First-principles data

At the PBE+D3(BJ) level, MoSTe (P-3m1, No. 164) shows a mean atomic volume of 20.6 Å³ per atom.

According to LAK, gallium phosphide has a mean atomic volume of 21.0 Å³ per atom. As measured, GaP (F-43m) has a volume of 20.24 Å³/atom (diffraction).

At the GGA-PBE level, BaCaTi2O6 (P4/mmm) shows a mean atomic volume of 12.4 Å³ per atom.

At the SevenNet-0 (machine-learned potential) level, rock salt gadolinium nitride shows a mean atomic volume of 15.6 Å³ per atom. In the lab, it shows a volume of 15.62 Å³/atom (diffraction).